Calculated properties

Compound; Symmetry; System; Functional; Remark; Result; experimental value
rhombohedral Bi2 Cs2 Hg1 Rb2; R-3m; -; hybrid DFT (HSE06); -; electron band mass 0.24 mₑ; -
InSb3S6; P21/m; sheet, 1 layer; DFT (LDA); -; electron band mass 0.37 mₑ; -
vacancy-ordered double perovskite Rb2TeI6; P4/mnc; neutral iodine-site vacancy (5-fold site), 36-atom supercell; DFT (r2SCAN); -; "mean radial shift ⟨Δr⟩ of the defect's first neighbours (negative if inward) -0.170 Å; displacement d_max of the most displaced host atom 0.244 Å"; -
SrCa2Zn3; P4/mmm; -; r2SCAN+rVV10; -; electronic density of states near the Fermi level (within about 0.2 eV) 0.676 states/eV per atom; -
trigonal Pd1 Sn2 Zr6; P31m; neutral tin self-interstitial, relative to the pure elements, supercell of 27 atoms; SevenNet-l3i5 (machine-learned potential); -; defect formation enthalpy ΔH_f 1.64 eV; -
CuInSn2; P4/mmm; (110) surface, 9.1 Å film; PET-OMat-S (machine-learned potential); -; surface energy per unit area 0.34 J m-2; -
tetragonal Pt; I4/mmm; -; DFT (r2SCAN); -; "a-axis lattice constant 2.782 Å; c-axis length 3.953 Å"; -
tetragonal In2 N4 Sc1 Y1; I-4m2; (100) facet, 11.8 Å slab; N12-SX; -; ionization potential (IP) 4.10 eV; -
Al2Se2S; P1; -; HLE16; -; hole effective mass (harmonic mean over directions) 1.494 mₑ; -
IrNi; R-3m; (10-10) surface, 6.1 Å film; DFT (r2SCAN); -; surface energy per unit area 2.71 J m-2; -
orthorhombic Pd4 Sc3 Ti1; Fmmm; -; DFT (PBEsol); -; electronic density of states near the Fermi level (within about 0.4 eV) 0.964 states/eV per atom; -
monoclinic Co1 Cr2 Cu1 O8; C2/m; -; DFT (r2SCAN); doubtful: it includes the strain energy of another functional's geometry; excess enthalpy over a mechanical mixture of Cmcm CuCrO4 and Cmcm CoCrO4 -23.28 meV atom⁻¹; -
cotunnite (PbCl2); -; -; DFT (r2SCAN); -; "a-axis lattice constant 7.671 Å; b lattice parameter 4.552 Å; c-axis length 9.176 Å"; a = 7.608, b = 4.525, c = 9.03 Å (on the paper's own axes)
SrPtGe; P213; (001) surface, 9.9 Å film; r2SCAN+D3(BJ)+SOC; -; electronic density of states near the Fermi level (within about 0.2 eV) 0.472 states/eV per atom; -
cubic Co1 Fe1; Pm-3m; -; DFT (PBEsol); -; formation energy per atom -0.03 eV per atom; -
La3MnRu5Sb6; P2; far pair; AM05; -; "electronic density of states near the Fermi level (within about 0.4 eV) 0.761 states/eV per atom; spin polarization P close to the Fermi level -12.46 %; net spin magnetic moment per cell 5.998 μ_B; largest atomic spin magnetic moment 3.406 μ_B"; -
tetragonal Mg5 Pt1 Rh4; P4/mmm; (110) facet, 8.7 Å slab; r2SCAN+SOC; doubtful: it includes the strain energy of another functional's geometry; surface energy per unit area 1.67 J m-2; -
tetragonal Nb1 Ta4 W11; P-4m2; -; r2SCAN+SOC; -; electronic density of states near the Fermi level (within about 0.4 eV) 0.443 states/eV per atom; -
Na4UO5; I4/m; -; hybrid DFT (HSE06); -; mean atomic volume 13.2 Å^3/atom; -
monoclinic Ag6 Al6 La1; C2/m; neutral silver-site vacancy (site 1 of 3), 26-atom supercell; HSE12s; -; electronic density of states near the Fermi level (within about 0.4 eV) 0.269 states/eV per atom; -
trigonal ordered Hf0.6Zr0.4Se1.2Te0.8; P3m1; neutral zirconium-site vacancy (site 2 of 2), 45-atom supercell; r2SCAN+D3(BJ)+SOC; -; electronic density of states near the Fermi level (within about 0.4 eV) 0.174 states/eV per atom; -
orthorhombic Al2 B1 P3; Imm2; (100) facet, 3.6 Å slab; HSE12s; -; calculated minimum direct band gap 2.732 eV; -
D019 MoIr3; -; manganese atom occupying a molybdenum lattice site, 1 out of 6; DFT (PBEsol); -; "a-axis lattice constant 5.467 Å; c-axis length 4.365 Å; average distance from the impurity site to the 12 nearest atoms 2.717 Å; atomic volume change ΔΩ/Ω_0 -0.602 %"; -
triclinic Ga1 In5 Sb6; P1; neutral antimony-site vacancy (site 3 of 3), relative to the pure elements, supercell of 36 atoms; vdW-DF3-opt1; doubtful: it includes the strain energy of another functional's geometry; defect formation enthalpy ΔH_f 2.15 eV; -
monoclinic Mn1 Se3 Sn4 Te2; Cm; -; MACE-MPA-0 (machine-learned potential); -; formation energy per atom -0.34 eV per atom; -
tetragonal C4 Ca1 O4; I4_1/amd; (110) facet, 9.7 Å slab; HISS; -; calculated band gap 5.79 eV; -
monoclinic I4 Li1 Sc1; C2/m; nanosheet, 4 monolayers; TM; -; electron affinity 4.50 eV; -
tetragonal Cu1 Pt14 Ta1; P4/mmm; -; DFT (r2SCAN); -; formation energy per atom -0.25 eV per atom; -
BaMg4Ge3; P4/mmm; neutral Ge vacancy (8-fold site), 32-atom cell, from the pure elements; hybrid DFT (HSE06); doubtful: it includes the strain energy of another functional's geometry; defect formation enthalpy ΔH_f 2.47 eV; -
tetragonal Al1 Ba1 F1 Si1; P4/nmm; (100) facet, 12.6 Å slab; HISS; -; calculated band gap 0.42 eV; -
δ-Pd2Al3; P-3m1; (10-10) facet, 14.6 Å slab; hybrid DFT (HSE06); -; work function Φ 4.49 eV; -
LiNbO3-type MgTiO3; R3c; (11-20) facet, 10.1 Å slab; DFT (r2SCAN); -; calculated minimum direct band gap 3.281 eV; bulk MgTiO3 (geikielite, R-3): band gap = 3.7 eV